Simulation summary

crystal; space group; system; observed; method; remark; result
In2Se2BrI; Cm; -; -; SCAN+rVV10; -; orientationally averaged effective hole mass (harmonic average) 0.557 m_e
GaInAg2Te4; I-4; external pressure of 2 GPa; AgGa0.5In0.5Te2 (alloy, I-42d): band gap = 1.16 eV (film, 295 K, optical absorption edge); evGW@r2SCAN; -; calculated direct band gap 1.286 eV
Rb2NaZnF6; Fm-3m; on the lattice of K2NaZnF6; -; GGA-PBEsol; doubtful: the average over energy may be far from the value at the Fermi level itself, and can even change the other way; average DOS within approximately ±0.2 eV of the Fermi level 0.838 states/eV per atom
SnThK2Se4; P2/m; -; -; GGA-PBEsol; -; conduction-band effective mass 0.81 m_e
TlGaSrS4; P4/nbm; -; -; GGA-PBEsol; -; bulk elastic modulus 36 GPa
SiSn; Cm; external pressure of 3 GPa; -; PET-OMAD-S (machine-learned potential); without LO-TO splitting; highest optical phonon frequency at Γ 470 cm^-1
Sb2SnSe5; P1; (001) biaxial strain, ε = -1.6%; -; rVV10; without LO-TO splitting; highest optical phonon frequency at Γ 226 cm^-1
HfScMg; I4mm; -; -; GGA-PBEsol; -; "elastic stiffness constant C13 47.31 GPa; elastic stiffness constant C33 85.28 GPa; elastic stiffness constant C44 56.22 GPa; polarization-averaged intraband plasma energy 2.818 eV; intraband plasma frequency ωp (E ∥ ab) 3.093 eV; intraband plasma frequency ωp (E ∥ c) 2.168 eV"
AlScN2; P-3m1; -; -; GW (G₀W₀@HSE06); -; calculated direct band gap 2.727 eV
Al5Ti4Ta; P4/mmm; -; -; r²SCAN; -; "ρab (phonon-limited, 300 K) 15.89 μΩ cm; phonon contribution to the c-axis resistivity at 300 K 32.61 μΩ cm; electron-phonon coupling constant λ 0.392; conduction-electron mean free path at 300 K 6.358 nm"
rock salt gallium(III) nitride; Fm-3m; -; GaN (P63mc): volume = 11.52 Å³/atom (diffraction); LDA; -; average volume per atom 9.2 Å³ per atom
PdBa2Se; R-3m; -; -; MS2; -; calculated direct band gap 0.876 eV
Pt2Hf3; C2/m; -; -; r²SCAN; -; average DOS within approximately ±0.4 eV of the Fermi level 0.864 states/eV per atom
VMoCr2N4; P3m1; (0001) biaxial strain, ε = +2.4%; -; GGA-PBEsol; -; "average DOS within approximately ±0.2 eV of the Fermi level 0.565 states/eV per atom; energy difference ΔE with respect to the unstrained lattice 21.51 meV/atom; average in-plane stress (σxx + σyy)/2 (tensile > 0) 16.19 GPa"
MoNbN; P4/nmm; -; -; r²SCAN; -; average DOS within approximately ±0.2 eV of the Fermi level 0.294 states/eV per atom
Al6ZnMg2; C2/m; -; -; r2SCAN+SOC; -; average volume per atom 18.1 Å³ per atom
Hg2Mg3O5; Immm; -; -; GGA-PBEsol; without LO-TO splitting; highest optical phonon frequency at Γ 583 cm^-1
VPt; P4/mmm; -2% biaxial strain in the (001) plane; unstrained VPt (P4/mmm): volume = 14.08 Å³/atom (diffraction); GGA-PBEsol; -; average volume per atom 13.4 Å³ per atom
Al5P4Sb; Cm; using the Ga5P4Sb cell parameters; -; r²SCAN; without LO-TO splitting; highest optical phonon frequency at Γ 444 cm^-1
Mg4KPAs2; P4/mmm; -; -; mBJ; doubtful; orientationally averaged effective hole mass (harmonic average) 0.763 m_e
ZnCdTe2; R3m; shear strain of +2.25% between the [1-100] and [0001] directions; -; PET-MAD-S 1.6 (machine-learned potential); -; "energy difference ΔE with respect to the unstrained lattice 0.706 meV/atom; τ_shear 0.322 GPa"
Hf2SnS2Se4; P3m1; -; -; rVV10; -; calculated band gap 0.35 eV
SnCdCu2SeTe3; Cm; -; -; r²SCAN; -; lowest Γ-point phonon frequency excluding acoustic modes (imaginary reported as negative) 45.15 cm^-1
Ir2SrO6; P-31m; -; -; GGA-PBEsol; -; "average DOS within approximately ±0.2 eV of the Fermi level 0.831 states/eV per atom; spin polarization near the Fermi level 10.98 %; largest on-site spin moment 0.351 μB"
ScYS2; Cm; -; -; MACE-MPA-0 (machine-learned potential); -; average volume per atom 20.0 Å³ per atom
Ga2IrRuLu; I-4m2; -; -; r2SCAN+SOC; -; average DOS within approximately ±0.2 eV of the Fermi level 0.325 states/eV per atom
SrMgPt2Si2; P-3m1; -; -; r2SCAN+SOC; -; average volume per atom 19.2 Å³ per atom
MoLaN3; Pmc21; -; -; LDA; -; orientationally averaged effective hole mass (harmonic average) 0.875 m_e
LaNa2O6I; R-3; -; -; GGA-PBEsol; -; ΔHf -1.73 eV atom⁻¹
Hg4SSeTe2; R3m; -; -; GGA-PBEsol; -; average volume per atom 30.7 Å³ per atom
SnGa2Ni2; P-3m1; (0001) biaxial strain, ε∥ = -4.5%, ε⊥ = 0; -; r²SCAN; without LO-TO splitting; highest optical phonon frequency at Γ 286 cm^-1
Ga2PdRhTi2; P-6m2; -; -; TM; -; average DOS within approximately ±0.2 eV of the Fermi level 0.527 states/eV per atom